Simulation summary

PBEsol gives Co$_2$As (space group P4/nmm, no. 129) (on the lattice of Cu2As) a magnetic moment per atom of 0.39 μB/atom.
revTPSS predicts that Co (space group Fm-3m) has a magnetic moment per atom of 1.70 μB/atom. As measured, Co (Fm-3m) has a saturation moment per atom of 1.7 μB (fcc, approximate value).
PBEsol predicts that EuAl$_4$ (space group I4/mmm, no. 139) has a magnetic moment per atom of 1.39 μB/atom. Experiment gives EuAl4 (I4/mmm) a saturation moment per atom of 1.36 μB (tetragonal BaAl4-type, single crystal, in a saturating field, 2 K, magnetisation versus field).
r²SCAN gives WReTe$_4$ (space group P-6m2, no. 187) a magnetic moment per atom of 0.16 μB/atom.
LDA predicts that an atomically thin sheet of MnS has a magnetic moment per atom of 0.48 μB/atom.
PBEsol gives CoVAsO$_6$ (space group Cc, no. 9) a magnetic moment per atom of 0.33 μB/atom.
WC gives TaMnRuAl (space group F-43m, no. 216) a magnetic moment per atom of 0.21 μB/atom.
HSE06 gives an atomically thin sheet of FeOCl (remark: not the ground state) a magnetic moment per atom of 1.67 μB/atom.
r²SCAN gives As$_4$MnOs$_2$O$_{14}$ (space group P-1, no. 2) a magnetic moment per atom of 0.14 μB/atom.
rVV10 predicts that VHfAs2Cl2 (space group P2/m) (at 0.5 GPa) has a magnetic moment per atom of 0.15 μB/atom.
r²SCAN gives Ba$_3$CoV$_2$O$_9$ (space group P-3m1, no. 164) a magnetic moment per atom of 0.20 μB/atom.
PW91 gives PdNi$_2$ (space group P-3m1, no. 164) a magnetic moment per atom of 0.54 μB/atom.
PBEsol0 predicts that NiTa$_2$O$_6$ (space group P-1, no. 2) (+2% biaxial strain in the (001) plane) has a magnetic moment per atom of 0.22 μB/atom.
PBE predicts that MnV2O6 (space group C2/m) (at 4 GPa) has a magnetic moment per atom of 0.56 μB/atom.
revPBE predicts that YFe$_2$ (space group P6$_3$/mmc, no. 194) has a magnetic moment per atom of 0.99 μB/atom. In the lab, YFe2 (cubic, Fd-3m) shows a saturation moment per atom of 0.967 μB (magnetization).
PBE gives L12 Fe$_3$Ni (+0.5% uniaxial strain along [001]) a magnetic moment per atom of 1.74 μB/atom.
PBEsol gives Fe$_5$Co$_4$Pd (space group P4/m, no. 83) (-2.4% uniaxial strain along [110]) a magnetic moment per atom of 2.06 μB/atom.
r²SCAN gives Na2V6O15 (space group Cm) a magnetic moment per atom of 0.09 μB/atom.
r²SCAN gives T′-Pr$_2$CuO$_4$ a magnetic moment per atom of 0.50 μB/atom.
AM05 gives Sr2RuSnO6 (space group P4/mmm, tetragonal) a magnetic moment per atom of 0.10 μB/atom.
LDA gives Fe$_5$Co$_3$Ni$_2$ (space group P4/mmm, no. 123) a magnetic moment per atom of 1.95 μB/atom.
PBEsol gives La$_2$MnAlO$_6$ (space group P4/mmm, no. 123) (at 8 GPa) a magnetic moment per atom of 0.34 μB/atom.
rVV10 gives Fe2PdMn (space group P3m1) (-1% biaxial strain in the (0001) plane) (remark: not the ground state; doubtful) a magnetic moment per atom of 0.48 μB/atom.
PBEsol predicts that alpha-Fe has a magnetic moment per atom of 2.14 μB/atom. When it is measured, the saturation moment per atom is 2.22 μB (ground state).
PBEsol predicts that PbVO$_3$ (space group P4mm, no. 99) has a magnetic moment per atom of 0.20 μB/atom.
r²SCAN gives TiReS$_2$Se$_2$ (space group P-6m2, no. 187) a magnetic moment per atom of 0.16 μB/atom.
revPBE predicts that Fe3Co2 (space group I4/mmm) (+2.25% biaxial strain in the (001) plane) has a magnetic moment per atom of 2.28 μB/atom.
r²SCAN gives Ag$_5$VO$_4$ (space group Pmn2$_1$, no. 31) a magnetic moment per atom of 0.00 μB/atom.
PBE0 gives goethite (HFeO$_2$) (space group Pnma, no. 62) a magnetic moment per atom of 0.00 μB/atom.
PBE gives Li$_2$NbOsO$_6$ (space group R3, no. 146) (-1.6% biaxial strain in the (0001) plane) a magnetic moment per atom of 0.23 μB/atom.
PBE gives RhCoAl$_2$ (space group P4/mmm, no. 123) a magnetic moment per atom of 0.05 μB/atom.
AM05 gives MnB$_2$ (space group P6/mmm, no. 191) (+2.25% biaxial strain in the (0001) plane, other dimensions held) a magnetic moment per atom of 0.00 μB/atom. Measurements on unstrained MnB2 (AlB2 type, P6/mmm) find a saturation moment per atom of 0.0833 μB (bulk magnetic measurements).